At the revTPSS level, Sn2GeSiO8 (space group Cmm2) (remark: doubtful: it includes the strain energy of another functional's geometry) shows a heat of formation of -1.94 eV atom⁻¹. According to DFT-PBE, HfZr3C4 (space group C2/m) (-3% biaxial strain in the (010) plane) has a density of electronic states g(E) within roughly 0.2 eV on either side of the Fermi level of 0.143 states/eV per atom, an energy relative to the unstrained structure of 38.98 meV atom⁻¹ and a mean biaxial stress (tension positive) of -16.70 GPa. According to DFT-PBEsol, ordered HgSe0.2Te0.8 (space group Cm) (ε_biax = +1% in the (001) plane) has an energy relative to the unstrained structure of 1.006 meV atom⁻¹ and a mean biaxial stress (tension positive) of 0.487 GPa. At the WC level, AuSn3 (space group I4/mmm) shows a density of electronic states g(E) within roughly 0.2 eV on either side of the Fermi level of 0.464 states/eV per atom. According to r2SCAN+rVV10, Pt2AgCu3 (space group Pm) (remark: doubtful: it includes the strain energy of another functional's geometry) has a heat of formation of -0.07 eV atom⁻¹. At the PET-MAD-S 1.6 (machine-learned potential) level, CsKTeCl6 (space group F-43m) (ε_[110] = +1%, uniaxial) shows a V/N of 31.1 Å3/atom. At the DFT-PBE level, O3-NaScO2 (space group R-3m) (ε_biax = +4.5% in the (0001) plane) shows a V/N of 12.9 Å3/atom. When unstrained NaScO2 (R-3m) is measured, the volume is 11.77 Å³/atom (diffraction). According to PET-OMAD-S (machine-learned potential), Pb5S2Se2Te (space group I4mm) (I4mm ordered phase, 20% dissimilar pairs) has a V/N of 28.6 Å3/atom. At the GFN1-xTB (tight binding) level, TiMoS4 (space group P-6m2) (+1.5% strain along the [1-100] axis, no transverse cell relaxation) (remark: doubtful: it relaxed to a cell whose proportions differ from the given one's by over 8%) shows a theoretical band gap E_g of 0.13 eV. At the DFT-r2SCAN level, TiReSe4 (space group P-6m2) (remark: doubtful: it includes the strain energy of another functional's geometry) shows a heat of formation of -0.65 eV atom⁻¹. According to PET-MAD-S 1.6+D3(BJ) (machine-learned potential), beta-GaSe (ε_biax = -1.5% in the (0001) plane) has a V/N of 23.8 Å3/atom. In experiments on unstrained GaSe (P63/mmc), the volume is 24.24 Å³/atom (diffraction). According to HSE06@PBE, BaSrZrSnO6 (space group F-43m) (+3% strain along the [001] axis, no transverse cell relaxation) has a theoretical E_g (direct) of 5.793 eV. According to vdW-DF-C09, Ge3C (space group P3m1) has a lowest q = 0 optical phonon frequency ν_opt (minus sign if imaginary) of 77.39 cm^-1. At the PBE+D3 level, GaAl2P3 (space group P3m1) shows a lowest q = 0 optical phonon frequency ν_opt (minus sign if imaginary) of 97.65 cm^-1. At the DFT-PBE level, MnFeCo2Pt2Ni2 (space group P4/mmm) (ε_biax = -1.2% in the (001) plane) shows a total magnetic moment per atom of 1.37 Bohr magnetons per atom. At the MACE-MPA-0 (machine-learned potential) level, VN (space group Fm-3m) shows a polycrystalline longitudinal elastic wave velocity v_l of 8.060 km s⁻¹, a polycrystalline transverse sound velocity of 3.832 km s⁻¹ and a Debye temperature (elastic) of 630.8 K. Measurements on it find a Debye temperature of 527 K (NaCl type, 298 K, diffraction, X-ray Debye-Waller factors). According to DFT-PBEsol, BaSrHf2O6 (space group P4/mmm) has a V/N of 14.0 Å3/atom. According to DFT-PBE, SiC (space group P3m1) has a cell length a of 3.101 Å, a lattice constant c of 12.69 Å, a density ρ of 3.151 g/cc and a nearest-neighbor distance averaged over all atoms of 1.899 Å. In experiments on SiC (6H, P63mc), the density is 3.21 g/cm³. At the DFT-HSE06 level, a two-dimensional crystal of ordered Mo0.5W0.5S2 (in-plane ε_xx = ε_yy = +3%) shows a VBM depth below vacuum of 6.11 eV. According to PET-OMAD-S (machine-learned potential), HgMg2SeTe2 (space group I-4m2) has a bulk modulus K of 39 GPa. At the LAK level, Au2GeCO (space group Amm2) shows a density of electronic states g(E) within roughly 0.2 eV on either side of the Fermi level of 0.250 states/eV per atom. According to DFT-PBE, AgCu2Sn (space group Pm) (+2.4% uniaxial strain along [001]) has a V/N of 16.4 Å3/atom. According to MACE-MPA-0 (machine-learned potential), delta-AuSn (space group P63/mmc) (pressure: 1 GPa) has a V/N of 23.5 Å3/atom. In experiments on AuSn (P63/mmc) at ambient pressure, the volume is 22.35 Å³/atom (diffraction). At the BLYP level, a two-dimensional crystal of SnMoTe4 shows a density of electronic states g(E) within roughly 0.2 eV on either side of the Fermi level of 0.719 states/eV per atom. At the DFT-PBE level, zinc-blende GaBi (space group F-43m) shows a density ρ of 6.891 g/cc, a nearest-neighbor distance averaged over all atoms of 2.794 Å, a cell length a of 6.452 Å and a mean distance d_avg of the 4 nearest atoms from the Bi site of 2.794 Å. At the DFT-PBE level, ordered W0.125Mo0.875N (space group P3m1) shows a density of electronic states g(E) within roughly 0.4 eV on either side of the Fermi level of 0.405 states/eV per atom. At the PET-OMat-S (machine-learned potential) level, PbCl2-type BaCl2 shows a V/N of 30.8 Å3/atom. Measurements on it find a volume of 29.24 Å³/atom (diffraction). According to GFN1-xTB (tight binding), MoSSe (space group P-6m2) (ε_biax = -2% in the (0001) plane) (remark: doubtful: it relaxed to a cell whose proportions differ from the given one's by over 8%) has a lowest q = 0 optical phonon frequency ν_opt (minus sign if imaginary) of 20.85 cm^-1. At the DFT-PBEsol level, VS2 (space group P-3m1) (using the HfS2 cell parameters) shows a density of states at the Fermi energy of 0.688 states/eV per atom, a mean Fermi velocity ⟨v_F⟩ of 1.334 10⁵ m/s, a spin polarization ratio near the Fermi energy of 84.55 % and a highest spin moment of any atom of 1.124 μB. According to DFT-r2SCAN, a two-dimensional crystal of ordered Ge0.5Sn0.5Se2 has a CBM depth below vacuum of 5.52 eV. At the DFT (LDA) level, Sr2CrHfO6 (space group Fm-3m) shows a total magnetic moment per atom of 0.20 Bohr magnetons per atom. At the rigid-ion Morse (force field) level, karrooite (MgTi2O5) (space group Cmcm) (ε_biax = +2% in the (001) plane) shows a V/N of 12.0 Å3/atom. In the lab, unstrained MgTi2O5 (Cmcm) shows a volume of 11.37 Å³/atom (diffraction).